First-principles data

Compound & Space group & System & experiment & Method & Remark & Result \\
\hline
Cs$_3$BS$_2$O & Pm, No. 6 & - & - & r²SCAN & - & heat of formation -1.51 eV atom⁻¹ \\
Hg$_2$Mg$_2$SeTe$_3$ & P3m1, No. 156 & - & - & r²SCAN & - & heat of formation -0.63 eV atom⁻¹ \\
ferroelectric LN & - & - & thermal conductivity 4.434 W/(m K) (295 K), thermal conductivity 4.5 W/(m K) (single crystal, in the basal plane, 300 K), thermal conductivity 4.4 W/(m K) (single crystal, along c, 300 K) & r²SCAN & - & Tr(κ$_L$)/3 at 300 K 4.732 W/m·K; 300 K lattice thermal conductivity (LTC) transverse to the c axis 4.285 W/m·K; κ$_{ph}$ ∥ c at 300 K 5.626 W/m·K; average lattice thermal conductivity of the isotopically pure crystal at 300 K 4.742 W/m·K \\
Al$_3$V$_4$ & I4/mmm, No. 139 & - & - & HSE & doubtful: it includes the strain energy of another functional's geometry & heat of formation -0.29 eV atom⁻¹ \\
SnHf$_4$C$_2$Se & P$\bar{6}$m2, No. 187 & - & - & GGA-PBEsol & - & volume 16.2 Å^3/atom \\
Co$_2$Pd$_3$Mg & P$\bar{3}$m1, No. 164 & - & - & HSE & - & volume 14.5 Å^3/atom \\
SrIn4 & I4/mmm & - & - & r²SCAN & - & volume 29.2 Å^3/atom \\
AuSrSi$_3$ & I4mm, No. 107 & - & - & HSE & doubtful: it includes the strain energy of another functional's geometry & heat of formation -0.34 eV atom⁻¹ \\
2H-MoTe2 & P63/mmc & - & volume 24.96 Å³/atom (diffraction) & rVV10 & - & volume 26.6 Å^3/atom \\
InGa2AlSb4 & C2/m & - & - & OFR2 & - & computed band gap 0.00 eV \\
I$_2$Br & C2, No. 5 & +3% axial strain in the [010] direction & - & MN15-L & - & computed minimum vertical band gap 1.987 eV \\
Tl3NbO4 & Imm2 & at 2 GPa & - & r²SCAN & - & volume 20.0 Å^3/atom \\